Ca2Cd2SbAsI2 (Fmm2) was studied in PBE0@PBE, where its calculated smallest direct gap equals 2.646 eV.
Within GW (G0W0 from PBE), CdZnSSe (Pmm2) is found to have a calculated smallest direct gap of 1.620 eV. In experiments on Cd0.5Zn0.5S0.5Se0.5 (wurtzite, P63mc), the band gap is 2.43 eV (film, 300 K, optical transmission).
Within DFT (PBEsol), TiSi2O6 (C2) (biaxially strained by -2.4% in the (001) plane, cell otherwise fixed) is found to have a calculated smallest direct gap of 4.457 eV.
Within DFT (PBE), fergusonite LaNbO4 (C2/c) is found to have a calculated smallest direct gap of 3.813 eV. When it is measured, the band gap is 4.35 eV (monoclinic fergusonite, powder, UV-vis diffuse reflectance).
In3AlN4 (R3m) was studied in HSE03, where its calculated smallest direct gap equals 0.803 eV.
Bi2InGaO6 (P-6m2) (at 3 GPa) was studied in DFT (PBEsol), where its calculated smallest direct gap equals 1.926 eV.
Within GW (G0W0 from PBEsol), AlBN2 (P3m1) is found to have a calculated smallest direct gap of 6.619 eV.
Within PBEsol0, SnGe3S2Se2 (Pm) is found to have a calculated smallest direct gap of 2.176 eV.
MgGe2Sn3O6 (P4mm) (same cell size and shape as MgCd2Sn3O6) was studied in vdW-DF-cx, where its calculated smallest direct gap equals 1.338 eV.
Within DFT-LDA, Cd2TiSnO6 (R3) (+1.6% biaxial strain in the (0001) plane) is found to have a calculated smallest direct gap of 2.074 eV.
MgCdHg4O6 (P3m1) was studied in B3LYP (remark: doubtful: the k-mesh, or the interpolation on it, may be too coarse), where its calculated smallest direct gap equals 0.507 eV.
InGa3Al2N6 (P-4m2) (biaxially strained by -2.25% in the (110) plane, cell otherwise fixed) was studied in HSE06@PBE, where its calculated smallest direct gap equals 2.732 eV.
Within SCAN, Sc2Y2AlN5 (I4mm) is found to have a calculated smallest direct gap of 0.507 eV.
Within DFT (PBEsol), Sc2InGaS6 (Cm) ((001)-plane biaxial strain: -2%) is found to have a calculated smallest direct gap of 1.629 eV.
ZrTiCl8 (P2) (same cell size and shape as HfZrCl8) was studied in PBE0, where its calculated smallest direct gap equals 4.526 eV.
A free-standing 2D crystal of Mo2SSe3 was studied in DFT (PBEsol), where its calculated smallest direct gap equals 1.587 eV.
Within HSE06@PBE, Y2CaS4 (Fd-3m) is found to have a calculated smallest direct gap of 3.636 eV.
Within HSEsol, Al4Te2SeS (P3m1) is found to have a calculated smallest direct gap of 2.025 eV.
Within HSEsol, zinc-blende gallium(III) nitride is found to have a calculated smallest direct gap of 2.700 eV. As measured, GaN (F-43m) has a band gap of 3.3 eV (zincblende, low temperature).
HfPbO4 (P-4m2) was studied in HSE06 hybrid DFT, where its calculated smallest direct gap equals 1.759 eV.
Ru4Ge3Pb (R3) was studied in r2SCAN meta-GGA (remark: doubtful: the gap is so narrow that the bands may be crossed or inverted), where its calculated smallest direct gap equals 0.168 eV.
ZnSnO2 (P4mm) was studied in HSE06@PBE, where its calculated smallest direct gap equals 2.498 eV.
zinc-blende SiGe (F-43m) ((001)-plane biaxial strain: -2.25%) was studied in HSE06 hybrid DFT, where its calculated smallest direct gap equals 2.714 eV.
Within PBE+D3(BJ), Se (selenium) (P3_121) ((0001)-plane biaxial strain: -0.75%) is found to have a calculated smallest direct gap of 0.453 eV. As measured, unstrained Se (P3221) has a smallest direct gap of 1.95 eV (at an unstated temperature).